Ce2PdGe (P21/m)
functional: MACE-MPA-0 (machine-learned potential)
wavenumber of the lowest-lying optical phonon at the Brillouin zone centre (negative if imaginary): 49.09 cm^-1

fcc Ir (Fm-3m), +1.5% biaxial strain in the (110) plane
functional: optB88-vdW
V/N: 15.0 Å³ per atom
experiment: unstrained Ir (Fm-3m): volume = 14.15 Å³/atom (diffraction)

SnCaSr4S6 (#12)
functional: DFT (LDA)
calculated energy band gap: 1.76 eV

NbSe2 (#194), -3% biaxial strain in (0001), no Poisson relaxation
functional: r2SCAN+D3(BJ)
average nearest-neighbor distance: 2.574 Å
minimum distance from Se to its nearest neighbors: 2.572 Å
longest Se–neighbour distance in the first coordination sphere: 2.576 Å

PdPtCo2 (#123), ε_[001] = +1%, uniaxial
functional: DFT-PBEsol
N(E) within ~0.2 eV of EF: 1.147 states/eV per atom
spin polarization near the Fermi level: -69.51 %
maximum atom-resolved spin moment: 1.890 μB
orbital magnetic moment μL of the most magnetic species: 0.101 μB
σ_uniaxial (tensile > 0): 2.153 GPa

Nb2VW (P4/mmm)
functional: DFT-PBEsol
remark: without LO-TO splitting
highest Γ-point phonon frequency: 265 cm^-1

Ga2Mn3NbC2 (#156), NSP calculation
functional: DFT-PBEsol
cell parameter a: 2.939 Å
c lattice constant: 12.27 Å
ρ: 7.619 g/cm^3
average nearest-neighbor distance: 2.118 Å

AlIr3B (#166)
functional: DFT-r2SCAN
formation energy: -0.42 eV per atom

AgNiI4 (C2)
functional: DFT-r2SCAN
remark: doubtful: it includes the strain energy of another functional's geometry
formation energy: -0.32 eV per atom

ordered CaZn2Al0.5Ga1.5 (#21)
functional: SG4
N(E) within ~0.2 eV of EF: 0.328 states/eV per atom

ordered Sn0.25Ge0.75S (#47)
functional: DFT-PBEsol
cell parameter a: 3.842 Å
b-axis length: 5.456 Å
c lattice constant: 7.718 Å
ρ: 4.770 g/cm^3
average nearest-neighbor distance: 2.685 Å

PbPd5P (#123)
functional: HSEsol
calculated energy band gap: 0.00 eV

Al2Cr5C3 (#166)
functional: SevenNet-l3i5 (machine-learned potential)
elastic stiffness constant C44: 73.61 GPa
Hill-averaged Poisson ratio: 0.344
speed of sound (longitudinal, polycrystalline): 7.311 km s⁻¹
transverse sound velocity vt of the polycrystalline aggregate: 3.561 km s⁻¹
Debye temperature from elastic wave velocities: 541.1 K

ordered In0.6Sc0.4N (#12), ε_[001] = +1%, uniaxial
functional: DFT-r2SCAN
orientationally averaged effective hole mass (harmonic average): 0.465 m_0
strain energy: 1.217 meV/atom
σ_uniaxial (tensile > 0): 3.459 GPa

Ge-III
functional: DFT-HSE06
calculated energy band gap: 1.01 eV

Ga2HfF8 (#12)
functional: DFT (LDA)
V/N: 13.2 Å³ per atom